Simulation summary

formula & symmetry & case & experimental value & method & remark & calculated smallest direct gap [eV] \\
\hline
monoclinic AlGa5As6 & Cm, No. 8 & - & - & HSE06@PBE & - & 1.057 \\
monoclinic HZO & P2_1/c, No. 14 & - & - & LDA & - & 3.677 \\
monoclinic ZnMg3O4 & C2/m, No. 12 & (001)-plane biaxial strain: +1.5% & - & mBJ & - & 5.099 \\
LiGaSe2 & R3m & - & LiGaSe2 (Pna21): band gap 3.13 eV (295 K, optical transmittance) & PBE+D3(BJ) & doubtful: the gap is so narrow that the bands may be crossed or inverted & 0.079 \\
hexagonal lithium chloride & P6_3mc, No. 186 & external pressure of 1 GPa & LiCl (NaCl structure, Fm-3m) at ambient pressure: band gap 9.4 eV & HSE06@PBE & - & 7.309 \\
rhombohedral lanthanum gallate & - & - & LaGaO3 (orthorhombic perovskite, Pnma): band gap 4.4 eV & revPBE & - & 3.379 \\
h-MgO & P63/mmc & at 8 GPa & MgO (Fm-3m) at ambient pressure: band gap 7.8 eV (direct) & GW (G₀W₀@PBE) & - & 6.144 \\
GeSb2Se2Te2 & - & isolated sheet & - & LDA (VWN) & doubtful: the gap is so narrow that the bands may be crossed or inverted & 0.298 \\
titanium dibromide & - & isolated sheet, uniaxial strain of +2.4% parallel to the shortest primitive vector & - & LDA & - & 0.260 \\
tetragonal Ba2Cs2Cl3Br3 & P-4m2, No. 115 & lattice fixed to that of Cs2Pb2Cl3Br3 & - & HSE06@PBE & - & 5.324 \\
CdMg5Te6 & C2 & +1% uniaxial strain along [010] & - & LDA & - & 1.149 \\
monoclinic Zr2HfSiO8 & C2/m, No. 12 & uniaxial ε_[100] = -3%, ε⊥ = 0 & - & HSE06@PBE & - & 4.641 \\
KBiO2 & R-3m & - & - & PW91 & - & 1.735 \\
rock-salt magnesium sulfide & Fm-3m, No. 225 & - & - & revPBE & - & 3.517 \\
thortveitite-type Mg2As2O7 & C2/m & +2% uniaxial strain along [100] & - & HSE06@PBE & - & 4.907 \\
trigonal GaInN2 & P3m1, No. 156 & - & In0.5Ga0.5N (alloy, wurtzite, P63mc): band gap 1.75 eV (film, 295 K, optical absorption) & GW (G₀W₀@PBE) & - & 0.966 \\